Simulation summary

AlB<sub>3</sub>N<sub>3</sub>P (P3m1) by PBE+D3(BJ) → lattice parameter a 2.826 Å, c 12.29 Å, crystallographic density D<sub>x</sub> 2.586 g cm⁻³, mean NN distance 1.676 Å
ZrSi3O8 (Fmm2), -3% uniaxial strain along [001] by HSE06@PBE → calculated min. direct gap 6.619 eV
AlLaNbO<sub>6</sub>Pb (F-43m) by rSCAN → density of states within about 0.2 eV of the Fermi energy 0.534 states/eV per atom
chalcopyrite BeSnAs2 (I-42d), +0.5% uniaxial strain along [110] by DFT-LDA → calculated min. direct gap 0.754 eV
AlCu<sub>3</sub> (P6<sub>3</sub>/mmc) by EAM (force field) → energy difference ΔE with respect to the Pmmm phase -26.93 meV/atom
GaInN<sub>3</sub>Sc (P-3m1) by DFT (PBE) → θ<sub>D</sub> from the mean sound velocity 564.5 K
B2 YZn (Pm-3m) by DFT-LDA → mean atomic volume 21.0 Å3/atom; vs expt.: volume = 22.56 Å³/atom (diffraction)
CoFe (Cmmm) by EAM (force field) → energy difference ΔE with respect to the P2/c phase -3.19 meV/atom
Mo<sub>3</sub>NbS<sub>6</sub>Se<sub>6</sub>W<sub>2</sub> (P-62m), +1.5% uniaxial strain along [0001] by GFN1-xTB (tight binding) → density of states within about 0.4 eV of the Fermi energy 0.294 states/eV per atom, total energy per atom referenced to zero strain 0.904 meV/atom, uniaxial stress (+ tensile, − compressive) 1.058 GPa
CHf<sub>4</sub>NSn<sub>2</sub> (P-3m1), on the lattice of Ti4Sn2CN by DFT (PBE) → calculated electronic band gap 0.00 eV
Ga<sub>3</sub>InP<sub>4</sub> (R3m) by DFT (PBEsol) → conduction-band effective mass 0.12 m₀
Mg4CGe (P4/mmm) by SevenNet-l3i5 (machine-learned potential) (remark: without LO-TO splitting) → top zone-centre optical mode 341 cm⁻¹